Simulation summary

formula	space group	case	measured	theory	remark	cell volume per atom [Å^3/atom]
intermetallic MnCo2Ga3	P4/mmm	-	-	r2SCAN	-	12.4
Pb2LiCuS2F2	P-4m2	-	-	r2SCAN	-	17.2
bismuth telluride (Bi8Te3)	R-3m	-	-	SCAN+rVV10	-	34.1
ordered Hf0.5Ti0.5NH	P4mm	-	-	MACE-MPA-0 (machine-learned potential)	-	10.2
tantalum cobalt germanide (Ta3Co4Ge4)	Immm	-	-	PBEsol	-	13.5
Ga2Al5P4As3	R3m	+1% biaxial strain in the (10-10) plane	-	PBEsol	-	21.7
TiSe2	Pbcn	-	TiSe2 (P-3m1): volume = 21.80 Å³/atom (diffraction)	GFN1-xTB (tight binding)	doubtful: it relaxed to a cell whose proportions differ from the given one's by over 8%	19.9
radium titanium fluoride (RaTiF6)	R-3m	-	-	r2SCAN	-	15.1
Cu3AsS4	P-43m	-	Cu3AsS4 (Pmn21): volume = 18.27 Å³/atom (diffraction)	revTPSS	-	17.4
CsPbGeO3F	P-6m2	-	-	r2SCAN	-	21.2
intermetallic ScPtCuZn	F-43m	-	-	PBEsol	-	15.0
sodium gold zirconium telluride (NaAu3ZrTe4)	P-43m	-	-	SevenNet-l3i5 (machine-learned potential)	-	32.6